r2SCAN meta-GGA run on ScPd7P2 (I4/mmm), Co substituting for Pd (10-fold site), 1 in 35 finished: near-Fermi-level density of states (DOS, window half-width ≈ 0.4 eV) = 0.362 states/eV per atom
MS-PBEl run on trigonal SnGeTe₃ (P3̄1m) finished: near-Fermi-level density of states (DOS, window half-width ≈ 0.4 eV) = 0.339 states/eV per atom
r2SCAN meta-GGA run on tetragonal RhCo₂ (P4/nmm), (100) surface plane, slab thickness = 10.3 Å finished: near-Fermi-level density of states (DOS, window half-width ≈ 0.2 eV) = 1.071 states/eV per atom, DOS spin polarization near EF = -44.63 %, highest spin moment of any atom = 2.091 Bohr magnetons
DFT (PBEsol) run on rhombohedral LaPtNiAl (R3m), neutral Ni self-interstitial (Niᵢ), 32-atom supercell, elemental reference states finished: energy of formation = 0.58 eV
HSE06 hybrid DFT run on orthorhombic CdZnS₂ (Pmn2₁), (100) surface plane, slab thickness = 5.9 Å finished: surface energy per unit area = 0.39 J/m²
WC run on tetragonal Ga₂Sn₂Bi (I4/mmm), (101) surface plane, slab thickness = 3.8 Å finished: surface energy per unit area = 0.64 J/m²
r²SCAN+rVV10 run on cubic ZrCuGa (F4̄3m), (110) surface plane, slab thickness = 8.4 Å finished: electron work function = 4.02 eV
HSE06 hybrid DFT run on Si (Ia-3), Ir substituting for Si, 1 in 64 finished: calculated largest energy gap near the Fermi level = 0.324 eV, calculated HOMO-LUMO gap = 0.000 eV; vs measured: undoped Si (Ia-3): band gap = 0.03 eV (far-infrared transmission)
PET-OMat-S (machine-learned potential) run on Cu3Nb2O8 (P-1), (010) surface, 4.8 Å film (remark: not the ground state) finished: surface energy per unit area = 1.05 J/m²
PET-OMat-S (machine-learned potential) run on Ca5Zn3 (Fmmm), Ga substituting for Zn (site 2 of 3), 1 in 12 finished: ΔE_sub = -0.39 eV
HSE06 hybrid DFT run on orthorhombic SrSnO₃ (C222₁), neutral vacant O site (Va_O) (site 2 of 4), supercell size: 40 atoms finished: calculated largest energy gap near the Fermi level = 1.519 eV, calculated HOMO-LUMO gap = 1.519 eV; vs measured: undoped SrSnO3 (perovskite, Pnma): optical gap = 4.06 eV
MS1 run on orthorhombic WMo₂Ge₆ (Immm), (010) surface plane, slab thickness = 16.4 Å finished: electron work function = 4.46 eV
BLYP run on L1₂-ordered Pt₃Ag, Ti incorporated on the Ag sublattice (Ti_Ag), on 1 of 8 sublattice sites (remark: doubtful: it includes the strain energy of another functional's geometry) finished: ΔE_sub = -3.75 eV
r2SCAN meta-GGA run on HfZrTaS6, sheet finished: electron work function = 5.23 eV
HSE06 hybrid DFT run on L12 Pd₃Sn (Pm3̄m), (311) surface plane, slab thickness = 7.2 Å finished: calculated bandgap energy = 0.00 eV
vdW-DF run on trigonal LaScPd₂Ga₂ (P3̄m1), (101̄0) surface plane, slab thickness = 11.5 Å finished: electron work function = 4.02 eV
DFT (PBEsol) run on orthorhombic YCuS₂ (P2₁2₁2₁), (001) surface plane, slab thickness = 18.5 Å finished: ionization potential = 5.49 eV
MEAM (force field) run on rhombohedral FeCo₄Ni₂ (R3m) finished: isotropic shear modulus μ (Hill approximation) = 90.96 GPa, Hill Young's modulus EH = 239.9 GPa, C11 = 333.9 GPa, C12 = 146.0 GPa, C13 = 164.8 GPa, C33 = 370.7 GPa
MGGAC run on tetragonal In₄AlP₅ (I4̄m2), (100) surface plane, slab thickness = 4.1 Å finished: EA = 3.57 eV
HSE03 run on monoclinic Nb₂Mo₄IrAl (Pm), neutral vacant Al site (Va_Al), supercell size: 32 atoms finished: near-Fermi-level density of states (DOS, window half-width ≈ 0.4 eV) = 0.854 states/eV per atom
BEEF-vdW run on monoclinic Co₅Ni₄CuAg₂ (Cm) finished: near-Fermi-level density of states (DOS, window half-width ≈ 0.4 eV) = 1.069 states/eV per atom, DOS spin polarization near EF = -69.43 %, highest spin moment of any atom = 1.715 Bohr magnetons
r2SCAN meta-GGA run on monoclinic Ru₂Rh₃Pt₄ (C2/m), (100) surface plane, slab thickness = 16.4 Å finished: average nearest-neighbor distance ⟨dNN⟩ = 2.637 Å, separation of the film's two opposite outermost atomic planes = 15.59 Å, closest atom–atom distance = 2.585 Å
HSE06 hybrid DFT run on hexagonal FrScSe₂ (P6₃/mmc), (112̄0) surface plane, slab thickness = 4.0 Å finished: calculated minimum direct energy gap = 3.326 eV
vdW-DF2 run on trigonal Sr₃P₂ (P3̄m1) finished: calculated bandgap energy = 0.90 eV
r2SCAN meta-GGA run on trigonal Pd₄Ag₅Sn₃ (P3m1), As incorporated on the Sn sublattice (As_Sn) (next to 6 Ag and 6 Sn), on 1 of 12 sublattice sites (remark: doubtful) finished: ΔE_sub = -0.14 eV
PET-MAD-S 1.6 (machine-learned potential) run on η2-AlCu (C2/m), Pd substituting for Al (next to 5 Al and 6 Cu), 1 in 15 finished: ΔE_sub = -0.33 eV
r2SCAN meta-GGA run on orthorhombic Gd₃YCu₂O₈ (Amm2) (remark: doubtful: the cell and its end members may not have kept one structure) finished: ΔH_mix relative to Gd₂CuO₄ (I4/mmm) and Y₂CuO₄ (I4/mmm) = -5.246 meV atom⁻¹
PET-OMat-S (machine-learned potential) run on tetragonal ZrInAl₂ (I4̄m2), neutral vacant Al site (Va_Al) (site 1 of 2), 36-atom supercell, elemental reference states finished: energy of formation = 1.77 eV
r2SCAN meta-GGA run on triclinic Pt₄Pd₅Ge₄ (P1̄), neutral vacant Pt site (Va_Pt), 26-atom supercell, elemental reference states finished: energy of formation = 0.71 eV
HSE06 hybrid DFT run on tetragonal Ca₂Pt₃InGa₄ (P4̄m2), neutral Ca-on-Ga antisite defect (Ca_Ga) (site 2 of 3), supercell size: 30 atoms finished: near-Fermi-level density of states (DOS, window half-width ≈ 0.4 eV) = 0.360 states/eV per atom
HSE06 hybrid DFT run on full-Heusler Ba₂AuSb, (110) surface plane, slab thickness = 11.5 Å finished: calculated minimum direct energy gap = 0.909 eV
PET-MAD-S 1.6 (machine-learned potential) run on monoclinic TlCu₃S₂ (C2/m), (100) surface plane, slab thickness = 13.3 Å finished: surface energy per unit area = 0.60 J/m²